Simulation summary

| compound | space group | system | functional | remark | net magnetic moment [μB/atom] | measured |
|---|---|---|---|---|---|---|
| cubic FeO | No. 225 | (111) biaxial strain, ε = +0.8% | WC | - | 2.00 | - |
| FePt3 | P4/mmm | at 1.5 GPa | RPBE | - | 0.00 | Fe0.25Pt0.75 (alloy, Fm-3m) at ambient pressure: saturation moment per atom 0.94 μB (4.2 K, magnetization) |
| cubic Pd2PtFe | No. 225 | - | r2SCAN meta-GGA | - | 1.04 | - |
| orthorhombic V2HfO6 | No. 21 | (100) biaxial strain, ε = -3% | vdW-DF-C09 | - | 0.22 | - |
| tetragonal MnFe2Rb5O6 | No. 122 | - | r2SCAN meta-GGA | - | 0.86 | - |
| tetragonal VBiPb2O6 | No. 123 | at 12 GPa | rev-vdW-DF2 | not the ground state | 0.12 | - |
| orthorhombic CoV3Zn2O8 | No. 36 | - | r2SCAN meta-GGA | - | 0.13 | - |
| L12 FePd3 | Pm-3m | - | revPBE | - | 1.08 | saturation moment per atom 1.1 μB (Cu3Au type, atomically ordered, low temperature) |
| trigonal SnMnBa2O6 | No. 164 | uniaxial ε_[0001] = +1%, ε⊥ = 0 | GGA-PBE | - | 0.30 | - |
| trigonal GeVCSn | No. 156 | - | GGA-PBEsol | not the ground state | 0.32 | - |
| VS2 | - | freestanding sheet, strained +3% along both in-plane axes | r2SCAN meta-GGA | - | 0.33 | - |
| MgEu | Pm-3m | -3% uniaxial strain along [001], other dimensions held | r2SCAN meta-GGA | - | 3.63 | - |